Calculations on Ge2BiSb3Te8 (R3m) (+1% biaxial strain in the (0001) plane) with DFT (PBE) yield a volume of 31 Å³ per atom. With DFT-LDA, we obtain for GeScSbTe4 (R3m) (+1.6% biaxial strain in the (0001) plane) a volume of 29 Å³ per atom. As measured, unstrained RbAlO2 (Fd-3m) has a volume of 15.47 Å³/atom (diffraction). With DFT (PBEsol), we obtain for rubidium aluminate (Fd-3m) (+1.6% biaxial strain in the (111) plane) a volume of 17 Å³ per atom. Calculations on Hf5TiN6 (P4/mmm) (-2% uniaxial strain along [100]) with AM05 yield a volume of 11 Å³ per atom. Calculations on L11 PtCu (R-3m) with MS2 yield a volume of 13 Å³ per atom. Calculations on LiCuO2 (C2/m) (at 2.5 GPa) with optB88-vdW yield a volume of 9 Å³ per atom. Calculations on NbWCr2N2 (P4/nmm) (+1.5% biaxial strain in the (100) plane) with DFT (PBEsol) yield a volume of 11 Å³ per atom. In experiments on HgTi3 (Pm-3m), the volume is 18.07 Å³/atom (diffraction). Calculations on HgTi3 (Pm-3m) with DFT-LDA yield a volume of 16 Å³ per atom. With DFT (PBEsol), we obtain for Au9In2Sn (P-3m1) a volume of 18 Å³ per atom. As measured, unstrained GeTe (Fm-3m) has a volume of 26.81 Å³/atom (diffraction). Calculations on α-GeTe (R3m) (-2.4% biaxial strain in the (10-10) plane) with DFT (PBEsol) yield a volume of 26 Å³ per atom. With DFT (PBEsol), we obtain for zinc blende SiGe (F-43m) (at 1 GPa) a volume of 21 Å³ per atom. When S (R-3) is measured, the volume is 24.10 Å³/atom (diffraction). With rev-vdW-DF2, we obtain for sulfur (R-3) a volume of 23 Å³ per atom. Calculations on TiWN (Cm) (-1.5% biaxial strain in the (001) plane) with PET-OMAD-S (machine-learned potential) yield a volume of 12 Å³ per atom. With DFT (r2SCAN), we obtain for NaBaHfBiO6 (F-43m) (-1.5% uniaxial strain along [110]) a volume of 14 Å³ per atom. With DFT (PBEsol), we obtain for Li2BiNbO6 (R-3) a volume of 11 Å³ per atom. With DFT (PBE), we obtain for Ba3WS6 (Fm-3m) (at 1.5 GPa) a volume of 29 Å³ per atom. Calculations on Al2B2N3Sb (P3m1) (at 15 GPa) with PET-OMAD-S (machine-learned potential) yield a volume of 10 Å³ per atom. Measurements on Ta2O5 (Pmmm) find a volume of 12.73 Å³/atom (diffraction). Calculations on tantalum pentoxide (Pmmn) with DFT (PBEsol) yield a volume of 14 Å³ per atom. Calculations on Nb2TiVO8 (Pmmm) with DFT (r2SCAN) yield a volume of 11 Å³ per atom. With MACE-MPA-0 (machine-learned potential), we obtain for Co3NiFe4 (Im-3m) (-1.5% uniaxial strain along [001]) a volume of 12 Å³ per atom. Calculations on ZrW3TiC5 (R3m) (+1.2% biaxial strain in the (0001) plane) with SevenNet-0 (machine-learned potential) yield a volume of 11 Å³ per atom. Calculations on CoNiCu (I4mm) (+1% uniaxial strain along [110]) with DFT (PBEsol) yield a volume of 11 Å³ per atom. Calculations on SnSi3O8 (Immm) with SevenNet-l3i5+D3(BJ) (machine-learned potential) yield a volume of 9 Å³ per atom. With DFT (PBE), we obtain for Ga2AlAs3 (P3m1) a volume of 24 Å³ per atom. Calculations on GeSi9 (R3m) with PET-OMAD-S (machine-learned potential) yield a volume of 20 Å³ per atom. With DFT (PBE), we obtain for MgAl2CGe (P3m1) (at 1.5 GPa) a volume of 15 Å³ per atom. With MACE-MPA-0 (machine-learned potential), we obtain for Zn7S2Se5 (R3m) a volume of 23 Å³ per atom. With MACE-MPA-0 (machine-learned potential), we obtain for PdCuIn (P3m1) a volume of 16 Å³ per atom. Calculations on Ge3Sn (P3m1) with GFN1-xTB (tight binding) yield a volume of 26 Å³ per atom. Calculations on Zr3Si3N8 (Pm) with DFT (PBE) yield a volume of 14 Å³ per atom. Calculations on DyLaNi2C4 (Amm2) (+2.4% biaxial strain in the (001) plane) with DFT (PBEsol) yield a volume of 13 Å³ per atom. Calculations on Ge3Si3N8 (Pm) with PET-OMat-S (machine-learned potential) yield a volume of 12 Å³ per atom.